| Compound | Symmetry | Case | Method | Result | measured |
|---|---|---|---|---|---|
| wurtzite GaSb | - | biaxial ε∥ = -1%, (0001) plane | PBEsol | lattice parameter a 4.264 Å; c 7.125 Å; mass per unit volume 5.667 g/cm3; ⟨dNN⟩ 2.626 Å; shortest Ga nearest-neighbour distance 2.626 Å; maximum first-shell bond length around gallium 2.650 Å | unstrained GaSb (sphalerite, F-43m): density 5.619 g/cm³ |
| SiTi | Cmmm | +1.6% [001] uniaxial strain | PBEsol | lattice parameter a 3.592 Å; cell parameter along the b axis 4.105 Å; c 3.845 Å; mass per unit volume 4.449 g/cm3; ⟨dNN⟩ 2.631 Å; shortest Si nearest-neighbour distance 2.631 Å | unstrained SiTi (Pnma): density 4.21 g/cm³ (X-ray) |
| Cd4HgS5 | P3m1 | - | PBEsol | lattice parameter a 4.138 Å; c 33.66 Å; mass per unit volume 5.392 g/cm3; ⟨dNN⟩ 2.529 Å | Cd4HgS5 (phase not stated): density 5.492 g/cm³ (orthorhombic, calculated from X-ray cell) |
| inverse perovskite OSnSr3 | - | - | PBEsol | lattice parameter a 5.092 Å; mass per unit volume 5.001 g/cm3; ⟨dNN⟩ 2.757 Å | a = 5.139 Å (cubic antiperovskite, single crystal, literature diffraction value), density 4.78 g/cm³ (perovskite type) |
| As2BaMo2 | I4/mmm | - | PBE | lattice parameter a 3.928 Å; c 14.54 Å; mass per unit volume 7.094 g/cm3; ⟨dNN⟩ 2.757 Å | - |
| NbO4Ta | Pmmm | at 3 GPa | r2SCAN | lattice parameter a 2.869 Å; cell parameter along the b axis 6.979 Å; c 6.985 Å; mass per unit volume 8.023 g/cm3; ⟨dNN⟩ 1.996 Å; shortest O nearest-neighbour distance 1.972 Å | - |
| Fe3Sb8Tm4 | I222 | - | PBE | lattice parameter a 6.144 Å; cell parameter along the b axis 6.160 Å; c 18.53 Å | - |
| HfO4W | Cmmm | biaxial ε∥ = +2.4%, (001) plane | PBE | lattice parameter a 6.988 Å; cell parameter along the b axis 7.166 Å; c 2.987 Å; mass per unit volume 9.466 g/cm3; ⟨dNN⟩ 2.062 Å; shortest W nearest-neighbour distance 2.045 Å | - |
| Cd2STe | P-4m2 | - | PBE | lattice parameter a 4.446 Å; c 6.253 Å; mass per unit volume 5.167 g/cm3; ⟨dNN⟩ 2.670 Å; shortest S nearest-neighbour distance 2.618 Å; maximum first-shell bond length around sulfur 2.618 Å | - |
| wurtzite SiGe | P63mc | -1.2% uniaxial strain along [11-20] | PBEsol | lattice parameter a 3.910 Å; c 6.472 Å; mass per unit volume 3.933 g/cm3; ⟨dNN⟩ 2.391 Å; shortest Si nearest-neighbour distance 2.391 Å; maximum first-shell bond length around silicon 2.416 Å | - |
| Al4GaIn2P7 | Imm2 | biaxial ε∥ = -0.5%, (001) plane | PBE | lattice parameter a 3.957 Å; cell parameter along the b axis 27.72 Å; c 5.662 Å; mass per unit volume 3.338 g/cm3; ⟨dNN⟩ 2.403 Å; shortest In nearest-neighbour distance 2.532 Å | - |
| HfO6SnSr2 | P4/m | at 12 GPa | PBEsol | lattice parameter a 5.550 Å; c 4.073 Å; mass per unit volume 7.524 g/cm3; ⟨dNN⟩ 2.120 Å; shortest Sr nearest-neighbour distance 2.530 Å; maximum first-shell bond length around strontium 2.775 Å | - |
| Br3Cl3Ru2 | Amm2 | +1% [100] uniaxial strain | rev-vdW-DF2 | lattice parameter a 5.777 Å; cell parameter along the b axis 10.77 Å; c 6.235 Å; mass per unit volume 4.691 g/cm3; ⟨dNN⟩ 2.419 Å; shortest Ru nearest-neighbour distance 2.375 Å | - |
| hcp Al | P63/mmc | biaxial ε∥ = -1.6%, (0001) plane | PBE | lattice parameter a 2.811 Å; c 4.750 Å; mass per unit volume 2.756 g/cm3; ⟨dNN⟩ 2.811 Å; shortest Al nearest-neighbour distance 2.811 Å; maximum first-shell bond length around aluminum 2.877 Å | unstrained Al (phase not stated): density 2.7 g/cm³ (293 K, cubic) |
| WGeSi | Cm | +2% biaxial strain in the (001) plane | PBE | lattice parameter a 13.01 Å; cell parameter along the b axis 3.353 Å; c 8.101 Å; mass per unit volume 10.48 g/cm3; ⟨dNN⟩ 2.647 Å; shortest W nearest-neighbour distance 2.649 Å | - |
| MgCdZn2S4 | P3m1 | P3m1 order with 40% unlike pairs | r2SCAN | lattice parameter a 3.936 Å; c 12.96 Å; mass per unit volume 3.779 g/cm3; ⟨dNN⟩ 2.376 Å | - |
| ZnRh | Pm-3m | - | PBEsol | lattice parameter a 2.975 Å; mass per unit volume 10.61 g/cm3; ⟨dNN⟩ 2.577 Å | a = 3.009 Å (X-ray diffraction) |
| Al4P3Sb | R3m | -1% [0001] uniaxial strain | PBE | lattice parameter a 4.021 Å; c 39.12 Å; mass per unit volume 2.933 g/cm3; ⟨dNN⟩ 2.406 Å; shortest Al nearest-neighbour distance 2.368 Å; maximum first-shell bond length around aluminum 2.656 Å | - |
| Al3Co6TaTi2 | Pmm2 | biaxial ε∥ = +0.5%, (001) plane | PBEsol | lattice parameter a 3.369 Å; cell parameter along the b axis 3.920 Å; c 11.30 Å; mass per unit volume 7.910 g/cm3; ⟨dNN⟩ 2.469 Å; shortest Ta nearest-neighbour distance 2.525 Å | - |
| HfO4V | Cmmm | - | PBEsol | lattice parameter a 6.527 Å; cell parameter along the b axis 6.589 Å; c 3.081 Å; mass per unit volume 7.356 g/cm3; ⟨dNN⟩ 1.951 Å | - |
| FOV | R-3m | - | PBEsol | lattice parameter a 3.341 Å; c 17.68 Å; mass per unit volume 5.010 g/cm3; ⟨dNN⟩ 2.055 Å | FOV (rutile, P42/mnm): density 4.46 g/cm³ (directly observed density) |
| GeSe | - | atomically thin sheet | PBEsol | lattice parameter a 3.943 Å; cell parameter along the b axis 4.064 Å; ⟨dNN⟩ 2.503 Å; thickness excluding van der Waals radii 2.644 Å; shortest Ge nearest-neighbour distance 2.503 Å; maximum first-shell bond length around germanium 2.667 Å | - |
| M'-YTaO4 | P2/c | started as P2/c | PBEsol | lattice parameter a 5.105 Å; cell parameter along the b axis 5.422 Å; c 5.287 Å; mass per unit volume 7.630 g/cm3; ⟨dNN⟩ 1.978 Å; β (conventional cell) 96.73 ° | a = 5.108 Å (powder XRD, on the paper's own axes); YTaO4 (M' monoclinic, P2/c): density 7.55 g/cm³ (lightly doped phosphor) |
| C3Mo2Nb2Ta2 | C2/m | biaxial ε∥ = +1.5%, (001) plane | PBEsol | lattice parameter a 11.23 Å; cell parameter along the b axis 3.128 Å; c 7.098 Å; mass per unit volume 10.61 g/cm3; ⟨dNN⟩ 2.139 Å; shortest Mo nearest-neighbour distance 2.131 Å | - |